Computed values

formula & space group & system & theory & remark & result & experiment \\
\hline
tetrataenite (NiFe) & - & neutral O at an interstitial site (O_i), 32-atom supercell, Ni-rich conditions & r²SCAN & doubtful: it includes the strain energy of another functional's geometry & E_f 0.61 eV & - \\
orthorhombic TiVCo2Si2 & Pmn2_1, no. 31 & - & PBE & - & D(E) averaged from about 0.4 eV below to about 0.4 eV above E_F 0.812 states/eV per atom & - \\
In6PNAs2Sb2 & P1 & - & MACE-MPA-0 (machine-learned potential) & - & formation energy from the elements -0.08 eV per atom & - \\
monoclinic MgPbZr2S6 & Pm, no. 6 & - & PBEsol & - & lattice parameter along the a axis 4.325 Å; lattice constant b 9.962 Å; cell parameter along the c axis 6.294 Å & - \\
orthorhombic ordered Sn0.5Si0.5O2 & Cmmm, no. 65 & neutral O vacancy (V_O) (4-fold site), cell size N_atoms = 24 & HSE06 & doubtful: a label or description may not fit the structure that was computed & calculated largest energy gap near the Fermi level 3.478 eV; calculated occupied-unoccupied gap 3.478 eV & - \\
orthorhombic ordered HgSe0.4Te0.6(100) slab & Imm2, no. 44 & 6.9 Å slab & PET-OMat-S (machine-learned potential) & - & surface energy 0.13 J/m² & - \\
HfZr2CN2 & P3m1 & - & MACE-MPA-0 (machine-learned potential) & - & second-order elastic constant C44 177.3 GPa; VRH Poisson's ratio 0.241 & - \\
monoclinic AlBN2 & Pm, no. 6 & - & HSE06@PBE & - & calculated largest energy gap near the Fermi level 2.628 eV; calculated occupied-unoccupied gap 2.628 eV & - \\
monoclinic Mg2ZnO3(010) slab & C2/m, no. 12 & 13.6 Å slab & PBE & - & average nearest-neighbor distance 2.082 Å; distance between the top and bottom atomic planes of the slab 11.98 Å; minimum atomic pair distance r_min 2.007 Å & - \\
FeB-type TiSi & Pnma & (100) surface, 9.7 Å film & PBEsol & - & average nearest-neighbor distance 2.442 Å; distance between the top and bottom atomic planes of the slab 8.071 Å; minimum atomic pair distance r_min 2.368 Å & - \\
hexagonal LiIO3 & P6_3, no. 173 & neutral Li vacancy (V_Li), relative to the pure elements, supercell of 30 atoms & PBE & - & E_f 4.87 eV & - \\
tetragonal FeSe & P4/nmm, no. 129 & two-dimensional (2D) nanosheet, 1 ML & LDA & doubtful & D(E) averaged from about 0.2 eV below to about 0.2 eV above E_F 0.707 states/eV per atom & - \\
NbW6 & Fmmm & - & r²SCAN & doubtful: the average over energy may be far from the value at the Fermi level itself, and can even change the other way & D(E) averaged from about 0.4 eV below to about 0.4 eV above E_F 0.416 states/eV per atom & - \\
monoclinic Y3In3AlGaN8 & Cm, no. 8 & - & SevenNet-0+D3(BJ) (machine-learned potential) & - & max. Γ phonon freq. (computed cell) 589.0 cm-1 & - \\
triclinic ordered Ge0.8Si0.2 & P-1, no. 2 & - & PBE & - & lattice parameter along the a axis 4.035 Å; lattice constant b 5.699 Å; cell parameter along the c axis 10.67 Å & - \\
hexagonal WSe2 & P6_3/mmc, no. 194 & substitutional Sc impurity at the W site (Sc_W), -4.5% biaxial strain in the (0001) plane, 1/8 doping & PBE+D3(BJ) & - & calculated largest energy gap near the Fermi level 0.529 eV; calculated occupied-unoccupied gap 0.000 eV & undoped WSe2 (2H, P63/mmc): band gap = 1.2 eV (bulk, indirect) \\
Ge3Si3N8 & C2 & neutral N vacancy (site 4 of 4), 28-atom cell & LDA & doubtful: the moment doesn't fit the electron count, so bands are partly filled on this k-mesh & net μ_spin per cell 0.556 μ_B; largest on-site spin moment 0.171 μ_B & - \\
eta-AuSn4 & Ccce & (001) surface, 9.8 Å film & PET-OMat-S (machine-learned potential) & - & surface energy 0.41 J/m² & - \\
chalcopyrite ZnSnSb2 & - & - & LDA & - & volume per atom 30.2 Å^3/atom & - \\
monoclinic In3GaAl2As2Sb4 & C2, no. 5 & - & LDA & doubtful: it includes the strain energy of another functional's geometry & excess enthalpy over a mechanical mixture of F222 In2AlAsSb2 and F222 Ga2AlAsSb2 3.268 meV per atom & - \\
trigonal HfMoC & P3m1, no. 156 & - & PET-OMat-S (machine-learned potential) & - & volume per atom 14.2 Å^3/atom & - \\
wurtzite AlAs & P63mc & (10-10) surface, 6.9 Å film & LAK & - & valence band maximum below the vacuum level 5.70 eV & AlAs (F-43m): ionisation energy = 6 eV \\
2H-WSSe & - & two-dimensional (2D) nanosheet, 4 layers thick & PBE+D3(BJ) & - & energy of cleavage 0.68 J/m² & - \\
orthorhombic Mo2C & - & - & MACE-MPA-0 (machine-learned potential) & - & volume per atom 12.4 Å^3/atom & - \\
orthorhombic MgSiN2(100) slab & - & 7.9 Å slab & PBEsol & - & average nearest-neighbor distance 1.766 Å; distance between the top and bottom atomic planes of the slab 6.353 Å; minimum atomic pair distance r_min 1.647 Å & - \\
monoclinic Sn3S2Se4 & Cm, no. 8 & two-dimensional (2D) nanosheet, 2 layers thick & HSE06@PBE & - & calculated E_g 1.32 eV & - \\
orthorhombic Sb2Te3 & Pnma, no. 62 & - & PBE+D3(BJ) & - & volume per atom 31.7 Å^3/atom & Sb2Te3 (R-3m): volume = 31.24 Å³/atom (diffraction) \\
Be2BiI & P3m1 & (11-20) surface, 8.2 Å film & r²SCAN & doubtful: the cells may differ in a second way, such as a distortion that only some of them made, so their differences needn't come from the stated change & calculated lowest direct bandgap 0.708 eV & - \\
cubic BAs(110) slab & - & 20.4 Å slab & PBE & - & average nearest-neighbor distance 2.069 Å; distance between the top and bottom atomic planes of the slab 19.07 Å; minimum atomic pair distance r_min 2.012 Å & - \\
ScTlSe2 & R-3m & (11-20) surface, 5.9 Å film & LAK & - & calculated lowest direct bandgap 1.187 eV & - \\
tetragonal ordered Sc0.5In0.25Ga0.25N(110) slab & P4/mmm, no. 123 & 4.5 Å slab & LDA & - & valence band maximum below the vacuum level 4.34 eV & - \\
monoclinic Fe5Co2 & C2/m, no. 12 & - & MEAM (force field) & - & lowest Γ-point phonon frequency excluding acoustic modes (imaginary reported as negative) 98.49 cm-1 & - \\